Simulation summary

| compound | symmetry | method | heat of formation [eV per atom] | expt. |
|---|---|---|---|---|
| orthorhombic Al$_2$AuSr | Cmcm, orthorhombic | DFT-r2SCAN | -0.6 | - |
| monoclinic RuVTa$_3$ | C2/m, monoclinic | DFT-r2SCAN | -0.2 | - |
| monoclinic BiTm$_2$K$_3$Se$_6$ | C2/m, monoclinic | r²SCAN+rVV10 | -1.7 | - |
| monoclinic PbCaSiO$_5$ | C2/c, monoclinic | DFT-r2SCAN | -2.4 | - |
| ScHf3C2S2 | P3m1 | DFT-r2SCAN | -1.5 | - |
| monoclinic ZrSc$_2$Cs$_3$Te$_6$ | C2/m, monoclinic | r²SCAN+rVV10 | -1.4 | - |
| Sc4TaIr5 | P4/mmm | DFT-r2SCAN | -1.0 | - |
| orthorhombic Au$_7$Pd$_5$Ca | Imm2, orthorhombic | DFT-r2SCAN | -0.3 | - |
| tetragonal GaRu$_5$Sc$_2$Si$_2$ | P4/mbm, tetragonal | DFT-r2SCAN | -0.7 | - |
| rhombohedral FeNi$_2$SbO$_6$ | R3, rhombohedral | r²SCAN+U | -1.5 | - |
| Er(SO4)(OH) | P21/c | DFT-r2SCAN | -2.3 | - |
| orthorhombic U$_2$PdRbS$_4$ | Cmcm, orthorhombic | DFT-r2SCAN | -1.6 | - |
| orthorhombic C$_4$H$_4$O$_6$Pb | P2$_1$2$_1$2$_1$, orthorhombic | r²SCAN+rVV10 | -0.9 | - |
| rhombohedral Ga$_5$Ba$_6$N | R-3c, rhombohedral | DFT-r2SCAN | -0.6 | - |
| tetragonal InPd$_{12}$Sc$_3$ | P4/mmm, tetragonal | DFT-r2SCAN | -0.8 | - |
| triclinic SnFe$_2$TlO$_6$ | P1, triclinic | r²SCAN+U | -1.5 | - |
| rhombohedral Sr$_{10}$N$_5$BrCl$_4$ | R-3m, rhombohedral | DFT-r2SCAN | -1.6 | - |
| tetragonal Nb$_2$BaK$_2$O$_7$ | I4/mmm, tetragonal | DFT-r2SCAN | -2.9 | - |
| RaGe6N8 | Imm2 | DFT-r2SCAN | -0.3 | - |
| scheelite YbPO$_4$ | - | DFT-r2SCAN | -3.0 | YbPO4 (I41/amd): formation enthalpy -1937 kJ/mol, or -3.346 eV/atom (powder, 298 K, oxide-melt drop solution calorimetry) |
| orthorhombic C$_7$H$_7$BrSe | Pna2$_1$, orthorhombic | r²SCAN+rVV10 | 0.0 | - |
| AgNO3 | R3c | DFT-r2SCAN | -0.3 | AgNO3 (Pbca): formation enthalpy -124.4 kJ/mol (298 K) |
| triclinic AgPH$_2$Se$_4$ | P1, triclinic | DFT-r2SCAN | -0.1 | - |
| Mo2Pd9Cu | P4/mmm | DFT-r2SCAN | 0.0 | - |
| orthorhombic Rh$_6$Mo$_5$W | Cmmm, orthorhombic | DFT-r2SCAN | -0.2 | - |
| trigonal RhSCl | P3m1, trigonal | r²SCAN+rVV10 | -0.8 | - |
| trigonal Pd$_3$Zr$_2$Mg | P-3m1, trigonal | DFT-r2SCAN | -0.7 | - |
| hexagonal PbTe | P6$_3$/mmc, hexagonal | r²SCAN+rVV10 | -0.4 | PbTe (Fm-3m): formation enthalpy -70.7 kJ/mol (298 K) |
| orthorhombic MnEuCsO$_3$ | Cmcm, orthorhombic | r²SCAN+U | -2.3 | - |
| Ca5As2 | P-1 | r²SCAN+rVV10 | -0.9 | - |
| monoclinic Co$_3$YBa$_4$O$_{12}$ | Cm, monoclinic | r²SCAN+U | -2.3 | - |
| rhombohedral Na$_2$SnB$_2$O$_6$ | R-3, rhombohedral | DFT-r2SCAN | -2.3 | - |